First-principles data

formula & space group & case & experiment & theory & remark & result \\
\hline
Ti3VC4 & Pm-3m, cubic & - & - & PBEsol & - & bulk elastic modulus 283 GPa \\
lead metasilicate (PbSiO3) & Pm-3m, cubic & - & - & vdW-DF2 & - & calculated direct band gap 2.346 eV \\
ordered Cd0.75Zn0.25S & P-43m, cubic & on the lattice of Cd3ZnSe4 & - & Stillinger-Weber (force field) & - & bulk elastic modulus 48 GPa \\
Ca2F3Cl & R3m, rhombohedral & at 2 GPa & - & PBE & - & calculated band gap 6.13 eV \\
chalcopyrite zinc germanium arsenide & I-42d, tetragonal & -1% biaxial strain in the (110) plane & unstrained ZnGeAs2 (I-42d): volume = 22.40 Å³/atom (diffraction) & PBE+D3(BJ) & - & mean atomic volume 23.0 Å^3/atom \\
low quartz (silicon dioxide) & - & -1.5% biaxial strain in the (11-20) plane & unstrained SiO2 (P3221): volume = 12.56 Å³/atom (diffraction) & Tersoff (force field) & - & mean atomic volume 13.5 Å^3/atom \\
Hf3GeO8 & R-3, rhombohedral & - & - & PET-OMAD-S+D3(BJ) (machine-learned potential) & doubtful & mean atomic volume 10.4 Å^3/atom \\
silicon disulfide (SiS2) & P2_1/c, monoclinic & - & SiS2 (I-42d): volume = 21.34 Å³/atom (diffraction) & r²SCAN+rVV10 & - & mean atomic volume 22.9 Å^3/atom \\
YGaAl2N4 & P-42m, tetragonal & - & - & RPBE & - & effective mass of electrons 0.24 m_e \\
GeSSe & I2_12_12_1, orthorhombic & - & - & LDA & doubtful: it relaxed to a cell whose proportions differ from the given one's by over 8% & hole effective mass (harmonic mean over directions) 0.416 m_e; G_VRH 16.34 GPa; E_Hill 40.59 GPa; Poisson's ratio (Hill) 0.242; isotropic aggregate V_P 3.337 km/s \\
NaNS2 & Imm2, orthorhombic & - & - & rSCAN & doubtful: it includes the strain energy of another functional's geometry & ΔE_f -0.02 eV per atom \\
HfTiBr5Cl3 & P1, triclinic & - & - & PBE+D3(BJ) & - & mean atomic volume 29.2 Å^3/atom \\